{"compound": "Y₂Ca₆O₉", "space_group": "P3̄m1", "method": "HSE06", "theoretical smallest direct band-gap energy E_g,dir [eV]": 5.63}
{"compound": "RbMnAs", "space_group": "P4/nmm", "method": "HSE06", "theoretical smallest direct band-gap energy E_g,dir [eV]": 1.71}
{"compound": "Ga₁₀Zn₆Ge₉N₂₆", "space_group": "P3", "method": "HSE06", "theoretical smallest direct band-gap energy E_g,dir [eV]": 3.14}
{"compound": "CsBI4", "space_group": "F-43m", "method": "HSE06", "theoretical smallest direct band-gap energy E_g,dir [eV]": 3.07}
{"compound": "Y₄AlO₁₀As", "space_group": "Cc", "method": "r2SCAN0", "theoretical smallest direct band-gap energy E_g,dir [eV]": 6.68, "theoretical SOC-corrected band gap [eV]": 6.66, "crystal density [g/cm³]": 4.63}
{"compound": "Ag4WS5", "space_group": "I-4", "method": "HSE06", "theoretical smallest direct band-gap energy E_g,dir [eV]": 1.31, "theoretical SOC-corrected band gap [eV]": 1.02}
{"compound": "KGdO2", "space_group": "R-3m", "method": "HSE06", "theoretical smallest direct band-gap energy E_g,dir [eV]": 5.34, "theoretical SOC-corrected band gap [eV]": 5.26}
{"compound": "VMg₄S₅", "space_group": "I4/m", "method": "HSE06", "theoretical smallest direct band-gap energy E_g,dir [eV]": 3.10}
{"compound": "Ga₅InSe₄S₂", "space_group": "Cm", "method": "HSE06", "theoretical smallest direct band-gap energy E_g,dir [eV]": 2.13, "theoretical SOC-corrected band gap [eV]": 2.12}
{"compound": "PaNa₂Br₆", "space_group": "Pnnm", "method": "HSE06", "theoretical smallest direct band-gap energy E_g,dir [eV]": 3.39, "theoretical SOC-corrected band gap [eV]": 3.15}
{"compound": "BeMn₂Si₃", "space_group": "I4₁md", "method": "r²SCAN", "theoretical smallest direct band-gap energy E_g,dir [eV]": 1.12}
{"compound": "MgHgSeS", "space_group": "R3m", "method": "HSE06", "theoretical smallest direct band-gap energy E_g,dir [eV]": 1.24, "theoretical SOC-corrected band gap [eV]": 1.12}
{"compound": "Mg₄Sb₂O₉", "space_group": "P3̄c1", "method": "HSE06", "theoretical smallest direct band-gap energy E_g,dir [eV]": 4.86}
{"compound": "half-Heusler SnIrTa", "method": "HSE06", "theoretical smallest direct band-gap energy E_g,dir [eV]": 2.33, "measured": "smallest direct gap = 2.4 eV (powder, diffuse reflectance)"}
{"compound": "Al₂Cu₂SeS₃", "space_group": "C2", "method": "HSE06", "theoretical smallest direct band-gap energy E_g,dir [eV]": 2.86, "theoretical SOC-corrected band gap [eV]": 2.86}
{"compound": "V₂LaSr₅O₇N₃", "space_group": "P2₁", "method": "HSE06", "theoretical smallest direct band-gap energy E_g,dir [eV]": 3.33}